In the lab, CaGe2O5 (P-1) shows a volume of 11.35 Å³/atom (diffraction). triclinic CaGe₂O₅ was studied in SevenNet-0 (machine-learned potential), where its cell volume per atom equals 11.8 A^3/atom.